First-principles data

## Pt₃Ru (space group I4/mmm)
HSE06 hybrid DFT results
volume: 14.6 Å^3/atom

## CsK2InCl6 (space group R-3)
DFT (PBEsol) results
E_form: -1.69 eV/atom

## Ru₃Ti₂Zr (space group P4/mmm)
DFT (PBEsol) results
remark: without LO-TO splitting
highest Γ-point phonon frequency: 345 cm^-1

## InCsF₃ (space group Fm-3m)
HSE06 hybrid DFT results
remark: doubtful: it includes the strain energy of another functional's geometry
E_form: -2.58 eV/atom

## 3R-tungsten(IV) sulfide (space group R3m)
optB86b-vdW results
volume: 18.0 Å^3/atom
experimental value: volume = 17.74 Å³/atom (diffraction)

## Ca₃S₂Se (space group Immm)
r2SCAN+D3(BJ) results
remark: doubtful
conduction-band effective mass: 0.42 m0

## CoRuVSi₃ (space group R3m), -1% (0001) biaxial strain
SevenNet-0 (machine-learned potential) results
remark: without LO-TO splitting
highest Γ-point phonon frequency: 315 cm^-1

## NiPd₂RuGe₂ (space group P-4m2)
r2SCAN meta-GGA results
resistivity ρ at 300 K: 70.1 micro-ohm cm

## CuRu₄Nb₃ (space group I4/mmm)
HISS results
volume: 14.8 Å^3/atom

## Ni₂ZrZn (space group P4/mmm), at the lattice parameters of MgZrNi₂
r2SCAN meta-GGA results
nearest-neighbor distance averaged over all atoms: 2.684 Å
avg. NN distance at the Zn site (14 neighbors): 2.858 Å

## ordered Hg₀.₂₅Mg₀.₇₅Se (space group P-43m)
DD-r2SCANH+SOC results
computed direct band gap: 2.731 eV

## Ir₇V (space group Fm-3m)
BEEF-vdW results
bulk modulus: 318 GPa

## AlB4N4P (space group R3m), +3.6% shear strain between [11-20] and [1-100]
r2SCAN meta-GGA results
N(E) within ~0.2 eV of EF: 0.024 states/eV per atom
strain energy: 5.482 meV per atom
τ: 6.185 GPa

## CuLi₂As (space group P6₃/mmc)
DFT (PBEsol) results
E_form: -0.52 eV/atom

## V₃Ta₂ (space group Fmmm)
r2SCAN+SOC results
N(E) within ~0.2 eV of EF: 1.322 states/eV per atom

## t-zirconium(IV) oxide, uniaxial strain ∥ [100]: +3%, transverse dimensions constant
r2SCAN meta-GGA results
nearest-neighbor distance averaged over all atoms: 2.085 Å
shortest Zr–X distance (X in the first shell): 2.075 Å
distance from zirconium to the furthest atom in its first coordination sphere: 2.105 Å

## ordered LiIn₀.₅Al₀.₅Se₀.₅S₁.₅ (space group Cm)
r2SCAN meta-GGA results
E_form: -1.27 eV/atom

## ordered Sn₀.₁₂₅Si₀.₈₇₅C (space group P-4m2)
r2SCAN meta-GGA results
computed electronic band gap: 1.39 eV

## ZnTi (space group P4/nmm)
r2SCAN+D3(BJ)-ATM results
volume: 15.2 Å^3/atom

## Hf3SeS5 (space group R3)
r2SCAN+D3(BJ) results
computed electronic band gap: 1.26 eV
experimental value: Hf3SeS5 (alloy, P-3m1): band gap = 1.73 eV (300 K, optical absorption edge)

## CdAg₂GeTe₂Se₂ (space group C2)
MACE-MPA-0 (machine-learned potential) results
volume: 30.3 Å^3/atom

## ordered SnS₀.₄Se₀.₄Te₀.₂ (space group R3m), -2.4% (10-10) biaxial strain
DFT (PBEsol) results
remark: without LO-TO splitting
highest Γ-point phonon frequency: 218 cm^-1

## MnRuNiAl (space group F-43m)
r2SCAN meta-GGA results
bulk modulus: 191 GPa

## InFe₂Mn (space group Fm-3m)
DFT (PBEsol) results
total magnetic moment per atom: 0.52 μB per atom